compound & space group & case & measured & functional & remark & result \\
\hline
GeBi2SeTe3 & - & freestanding sheet & - & r²SCAN+rVV10 & doubtful & electron affinity 4.06 eV \\
L10 PdNi & - & (1+1) SL & - & r2SCAN meta-GGA & - & density of states within about 0.4 eV of the Fermi level 1.280 states/eV per atom; spin polarisation near the Fermi level -77.35 %; largest spin moment on one atom 0.923 μB \\
Ti2Ta3Hf3 & Pmmm & (1+1) SL & - & DFT (PBE) & - & volume 19.4 Å³/atom \\
AlB2-type TiB2 & - & - & band gap 0 eV (a metal, no gap) & PW91 & - & calculated band gap 0.00 eV \\
Mg4S2TeSe & R3m & 2 + 2 superlattice & - & DFT (PBEsol) & - & density 2.953 g/cm³; mean distance to the nearest neighbour 2.507 Å; lattice constant a 4.173 Å; lattice constant c 82.32 Å; mean distance from Te to its 4 nearest neighbours 2.717 Å; mean distance from Se to its 4 nearest neighbours 2.565 Å \\
GaAlO3 & Cm & (1+1) SL & - & DFT (PBEsol) & doubtful & hole mass (harmonic mean over directions) 2.982 m_e \\
K2SeBr6 & Fm-3m & - & - & r2SCAN meta-GGA & doubtful & hole mass (harmonic mean over directions) 1.075 m_e \\
PbSb2Te4 & - & sheet, two layers, turned 180°, Te over Sb & - & DFT (PBE) & doubtful & ionization potential 4.79 eV \\
TiSnO4 & I-4m2 & 1 + 1 superlattice & - & DFT (PBEsol) & - & mean electronic relative permittivity 5.333; long-wavelength refractive index (mean over directions) 2.309; birefringence (extraordinary less ordinary index) -0.076 \\
Fe2TmSi2 & I4/mmm & - & - & DFT (PBE) & - & density 7.499 g/cm³; mean distance to the nearest neighbour 2.432 Å; lattice constant a 3.913 Å; lattice constant c 9.742 Å; mean distance from Si to its 5 nearest neighbours 2.330 Å \\
HfZrSn2S4Se4 & P3m1 & 1 + 1 superlattice & - & GLLB-SC & - & electron effective mass 0.49 m_e \\
MoSe2 & - & freestanding sheet, bilayer, one layer rotated by 180°, Se directly above Se & - & PBE+D3(BJ) & - & lattice constant a 3.280 Å; mean distance to the nearest neighbour 2.530 Å; height between the outermost atoms 10.33 Å; spacing of the two layers' centres 6.977 Å \\
TaNb5C3N3 & P-62m & 2 + 2 superlattice & - & DFT (PBE) & - & density of states within about 0.4 eV of the Fermi level 0.384 states/eV per atom \\
ordered ZrS0.5Se1.5 & P3m1 & - & - & SevenNet-l3i5+D3(BJ) (machine-learned potential) & - & formation energy -1.39 eV/atom \\
Cu2Sb-type AlMnGe & - & - & volume 15.15 Å³/atom (diffraction) & SevenNet-0 (machine-learned potential) & - & volume 15.1 Å³/atom \\
PtPdSi2 & P21/m & (1+1) SL & - & DFT (PBE) & doubtful: the average over energy may be far from the value at the Fermi level itself, and can even change the other way & density of states within about 0.4 eV of the Fermi level 0.247 states/eV per atom \\
ZrAsBr & - & sheet, two layers, parallel, As over As & - & DFT-LDA & - & binding energy of the two layers 0.213 J/m² \\
ordered Zn0.5Cd0.5CO3 & R32 & (2+2) SL & - & MACE-MPA-0 (machine-learned potential) & - & formation energy -1.55 eV/atom \\
PbI2 & - & sheet, two layers, parallel, I over I & - & revPBE+D3 & - & binding energy of the two layers 0.112 J/m² \\
Ti2PBr & P-6m2 & - & - & revTPSS & - & density of states within about 0.4 eV of the Fermi level 0.410 states/eV per atom \\
W4AlTi & Cmme & (2+2) SL & - & DFT (PBEsol) & - & formation energy -0.01 eV/atom \\
MoTe2 & - & freestanding sheet & - & HSE06@PBE & - & calculated smallest direct gap 1.671 eV \\
In6As4SbP & P3m1 & (1+1) SL & - & DFT (PBEsol) & - & formation energy -0.16 eV/atom \\
α-SnS & Pnma & - & volume 24.31 Å³/atom (diffraction) & rev-vdW-DF2 & - & volume 24.6 Å³/atom \\
PbSnCs2Cl6 & P4/mmm & (1+1) SL & - & DFT (PBEsol) & - & formation energy -1.51 eV/atom \\
MoZnSr2O6 & Fm-3m & - & - & revPBE & doubtful: it includes the strain energy of another functional's geometry & formation energy -2.10 eV/atom \\
Ni2Pt2CoFeMn2 & P4mm & (1+1) SL & - & SevenNet-l3i5 (machine-learned potential) & doubtful: it relaxed to a cell whose proportions differ from the given one's by over 8% & volume 12.3 Å³/atom \\
Ni3Ir & R-3m & - & - & PET-OMat-S (machine-learned potential) & - & volume 12.1 Å³/atom \\
CoPdNi2Ge2Si2 & Pm & 2 + 2 superlattice & - & DFT (PBEsol) & - & volume 13.0 Å³/atom \\
NiCoPt2Fe2Mn2 & Pc & (2+2) SL & - & MACE-MPA-0 (machine-learned potential) & - & formation energy 0.01 eV/atom \\
VNbTa4N6 & P-6 & (1+1) SL & - & SevenNet-0 (machine-learned potential) & - & shear modulus (Hill average) 68.85 GPa; Young's modulus (Hill average) 191.2 GPa; elastic constant C11 338.2 GPa; elastic constant C12 254.1 GPa; elastic constant C13 228.8 GPa; elastic constant C33 513.8 GPa \\
MoCrN2 & P3m1 & (2+2) SL & - & WC & - & density of states within about 0.4 eV of the Fermi level 0.538 states/eV per atom \\